Simulation summary

Formula  Symmetry  Case  Theory  Remark  Result  measured
ordered Mg$_{0.5}$Zn$_{0.5}$O  P$\bar{4}$m2  neutral point defect V$_\text{O}$, 32-atom cell, μ$_i$ = μ$_i$(pure element)  revPBE  doubtful: it includes the strain energy of another functional's geometry  formation energy 4.33 eV  -
Ti$_2$Cd(110) surface  I4/mmm  6.1-Å-thick slab  PET-OMat-S (machine-learned potential)  -  surface energy 1.53 J/m²  -
LaNiGa$_2$(100) surface  Cmmm  8.5-Å-thick slab  GGA-PBE  -  work function 3.69 eV  -
NaYPd$_{10}$  P6/mmm  neutral point defect V$_\text{Pd}$ (8-fold site), supercell size: 36 atoms  GGA-PBEsol  -  density of states within about 0.4 eV of the Fermi level 0.849 states/eV per atom  -
AgPt  P4/mmm  -  SevenNet-l3i5 (machine-learned potential)  -  bulk modulus 154 GPa  -
caesium oxide(11$\bar{2}$0) surface  R$\bar{3}$m  8.5-Å-thick slab  AM05  -  surface energy 0.18 J/m²  -
Hf$_6$TaC$_7$  C2/m  -  MS2  -  density of states within about 0.4 eV of the Fermi level 0.167 states/eV per atom  -
4H-tin disulfide  -  -  PBE0@PBE  -  computed smallest direct gap 2.914 eV  SnS2 (CdI2 type (C6), P-3m1): smallest direct gap = 2.88 eV (direct transition, optical absorption)
ordered Zr$_{0.5}$Ti$_{0.5}$Si$_2$  Amm2  point defect Sc$_\text{Zr}$, with 20% scandium  GGA-PBE  -  lattice constant a 3.620 Å; lattice constant b 3.627 Å; lattice constant c 14.24 Å; mean distance from the doped site to its 10 nearest neighbours 2.798 Å; change in volume per atom -0.042 %  -
molybdenum monoboride(110) surface  I4$_1$/amd  4.4-Å-thick slab  r²SCAN  doubtful: it includes the strain energy of another functional's geometry  surface energy 2.76 J/m²  -
TiIrO4  P21/c  -  GGA-PBEsol  -  shortest distance between two atoms 1.936 Å  -
strontium sulfide  -  thin film exposing the (110) face, approximately 8 Å thick  GGA-PBE  -  electron affinity 1.91 eV  -
Al$_3$As$_2$Sb(100) surface  I$\bar{4}$m2  6.3-Å-thick slab  rSCAN  doubtful: it includes the strain energy of another functional's geometry  surface energy 0.79 J/m²  -
Hf$_3$SSe$_5$  P3m1  point defect As$_\text{Se}$ (site 4 of 5), with 20% arsenic  GGA-PBEsol  doubtful  net spin moment of the cell 0.107 μB; largest spin moment on one atom 0.034 μB  -
Bi2Te3  R-3m  sheet, 1 layer  HSE  -  computed smallest direct gap 1.826 eV  bulk Bi2Te3 (R-3m): smallest direct gap = 0.18 eV
HfZr3CN3  Pmmm  neutral Hf-on-Zr antisite (site 1 of 2), 32-atom cell  GGA-PBE  -  density of states within about 0.4 eV of the Fermi level 0.292 states/eV per atom  -
tetragonal zirconium dioxide(100) surface  -  10.8-Å-thick slab  RPBE  -  electron affinity 2.11 eV  ZrO2 (phase not stated): electron affinity = 2.4 eV
GaInPSb(11$\bar{2}$0) surface  R3m  4.2-Å-thick slab  GGA-PBEsol  -  ionization energy 5.11 eV  -
Ca$_3$SiO  Imma  -  HSEsol  -  computed band gap 0.56 eV  band gap = 0.87 eV (powder, diffuse reflectance)
SnPbS$_2$(110) surface  P4/mmm  11.8-Å-thick slab  vdW-DF-cx  -  ionization energy 4.30 eV  -
HgBrI  P$\bar{4}$m2  point defect Te$_\text{Br}$, with 25% tellurium  PBE+D3(BJ)  -  net spin moment of the cell 0.999 μB; largest spin moment on one atom 0.349 μB  -
CdI2-type magnesium chloride  -  point defect Au$_\text{Mg}$, sublattice concentration 1/9  LDA  -  net spin moment of the cell 0.989 μB; largest spin moment on one atom 0.419 μB  -
CsSrCl3  Cmcm  -  PET-MAD-S 1.6 (machine-learned potential)  -  formation energy -2.65 eV per atom  -
GaAl$_3$B$_2$As$_6$  Cm  -  PET-OMat-S (machine-learned potential)  -  shear modulus (Hill average) 49.35 GPa; Young's modulus (Hill average) 122.5 GPa; highest zone-centre vibration of the computed cell 585.7 cm⁻¹; Poisson's ratio (Hill average) 0.241; Vickers hardness (empirical estimate) 7.452 GPa; longitudinal speed of sound in a polycrystal 5.812 km/s  -